Benchmark for PrCoGe (P4/nmm)

Volume: expt.: 19.67 Å³/atom (diffraction) | calculated: MACE-MPA-0 (machine-learned potential) 20.41 Å³/atom; PBEsol 18.28 Å³/atom; r2SCAN 20.51 Å³/atom
Lattice constant c: expt.: 6.856 Å (diffraction); 6.842 Å (PbFCl type) | calculated: PBEsol 6.716 Å
Lattice constant a: expt.: 4.149 Å (diffraction); 4.181 Å (PbFCl type) | calculated: PBEsol 4.04 Å